Formula & Symmetry & Functional & Result & lab value \\
\hline
monoclinic CaV₂O₆ & C2/m & HSE06+D3 & computed minimum direct energy gap 4.61 eV & - \\
Bi4Si3O12 & I-43d & RPBE & K0 39 GPa & - \\
GdVO4 & I41/amd & r²SCAN & elastic stiffness c66 14.6 GPa & - \\
langbeinite Tl₂Cd₂(SO₄)₃ & - & BEEF-vdW & a 10.659 angstrom & a = 10.421 Å (295 K, diffraction) \\
Li2TiGeO5 & P4/nmm & BLYP & a 6.704 angstrom; c 4.579 angstrom & a = 6.611, c = 4.437 Å (X-ray powder diffraction) \\
L21 Ru₂VSi & - & PBE & a 5.932 angstrom & - \\
orthorhombic Mo₂BC & Cmcm & rev-vdW-DF2 & longitudinal sound velocity 8.18 km/s; S-wave velocity VS 4.68 km/s; θD 708 K & Debye temperature = 529 K (orthorhombic, calorimetric, counted per Mo atom only) \\
alpha-LiBO₂ & - & revPBE & formation energy -2.28 eV per atom & formation enthalpy = -1032.2 kJ/mol (298.15 K) \\